[PBEsol] Ca9Nb7O24 (R-3), (10-11) surface: surface energy γ = 1.08 J m⁻²
[r2SCAN+rVV10] Cu(SO2)4(AsF6)2 (P21/c), (010) surface: ionization energy = 7.93 eV
[r²SCAN] Hf3GeC2 (P63/mmc, No. 194): bulk modulus B = 185 GPa
[r2SCAN+U+rVV10] SnCrF7 (P21, No. 4): density = 4.35 g/cm^3, energy relative to competing phases = 24 meV atom⁻¹
[r²SCAN] AgTa3Si (C2, No. 5) (remark: the magnetic order is undecided): magnetic moment per atom = 0.02 μ_B/atom
[r²SCAN] Rb3Ba7Ni5Ir5O30 (R3m): shear modulus μ = 54 GPa, Young modulus = 139 GPa
[r²SCAN] Ti2Al4C5 (R-3m): ΔEf = -0.42 eV atom⁻¹
[r2SCAN+rVV10] NbKSe2 (P63/mmc, No. 194): shear modulus μ = 43 GPa, Young modulus = 106 GPa
[r²SCAN] TiAlN (P-3m1, No. 164) (remark: the magnetic order is undecided): maximum on-site magnetic moment = 0.19 μ_B, volume magnetization μ0M = 0.15 T, unsigned degree of spin polarisation at EF = 34 %, lowest energy among non-FM spin configurations, referenced to FM = 2 meV per magnetic atom
[r²SCAN] Mn7C (Cmcm, No. 63) (remark: the magnetic order is undecided): magnetic moment per atom = 0.40 μ_B/atom
[r²SCAN] Ta5MnN3 (Cm, No. 8): ΔEf = -0.89 eV atom⁻¹
[r2SCAN+rVV10] WInBiSe5 (P1, No. 1): volume per atom = 25.6 Å^3/atom
[r2SCAN+U] Mg2CdFeSb8O24 (Pmmm): shear modulus μ = 96 GPa, Young modulus = 247 GPa
[r²SCAN] Mn5Si3B (P63/mcm): bulk modulus B = 166 GPa
[r²SCAN] K3OsNb2O6(BO3)2 (Ima2): maximum on-site magnetic moment = 1.18 μ_B, volume magnetization μ0M = 0.00 T, lowest energy among non-FM spin configurations, referenced to FM = -102 meV per magnetic atom
[r²SCAN] V2Pd4Cu (Immm): magnetic moment per atom = 0.00 μ_B/atom
[r²SCAN] Bi2Mg3 (R-3, No. 148): magnetic moment per atom = 0.00 μ_B/atom
[r2SCAN+rVV10] rock-salt LiF: density = 2.75 g/cm^3, energy relative to competing phases = -767 meV atom⁻¹, cohesion energy = 4.46 eV atom⁻¹ [measured: density 2.6 g/cm³ (single crystal, 293 K), cohesive energy 852 kJ/mol (atomization energy of the solid, per formula unit)]
[G0W0@HSE06] MoRb10As14O2S2I2 (P1, No. 1), start: HSE06: smallest direct quasiparticle gap from G0W0 on top of HSE06 = 2.23 eV, smallest vertical gap relative to the band gap Eg, both from HSE06-based G₀W₀ = 0.00 eV
[r²SCAN] Sn2Al3Nb15(1 0 2) surface (P-4m2, No. 115): surface energy γ = 2.13 J m⁻²
[r2SCAN+U] ScFeZn2O5 (Pbam, No. 55): ΔEf = -2.31 eV atom⁻¹
[r²SCAN] Hf2C (P42/mnm, No. 136): magnetic moment per atom = 0.00 μ_B/atom
[r2SCAN+rVV10] Ni2La2Se5 (P21/m, No. 11): density = 6.64 g/cm^3, cohesion energy = 4.93 eV atom⁻¹, N(EF) = 0.137 per eV per atom
[r2SCAN+rVV10] NbBiO3 (P21, No. 4): computed energy band gap = 0.00 eV
[PBEsol] Ti3NbCo8Al4 (Pm-3m), (210) surface: surface energy γ = 2.80 J m⁻²
[r²SCAN] NiCoB(2 3 3) surface (Ima2, No. 46): surface energy γ = 2.58 J m⁻²
[r2SCAN+rVV10] Pb2PoS(10-14) surface (R-3m, No. 166): ionization energy = 4.59 eV
[r²SCAN] Ni2FeRe (Pmma, No. 51): computed energy band gap = 0.00 eV
[r2SCAN+U] LiFeP2O7 (P-1): maximum on-site magnetic moment = 3.51 μ_B, volume magnetization μ0M = 0.00 T, lowest energy among non-FM spin configurations, referenced to FM = -2.3 meV per magnetic atom [measured: LiFeP2O7 (P21): ordered moment 4.6 μB (for Fe, at 1.5 K)]
[LDA] FePd2Be3 (P4/mmm) (remark: the magnetic order is undecided): magnetic moment per atom = 0.00 μ_B/atom
[r2SCAN+rVV10] In2Cd3S6 (R3, No. 146): ΔEf = -0.75 eV atom⁻¹
[r²SCAN] Cu4BaN2 (Cmmm, No. 65): density = 6.11 g/cm^3, energy relative to competing phases = 197 meV atom⁻¹, cohesion energy = 3.98 eV atom⁻¹, N(EF) = 0.14 per eV per atom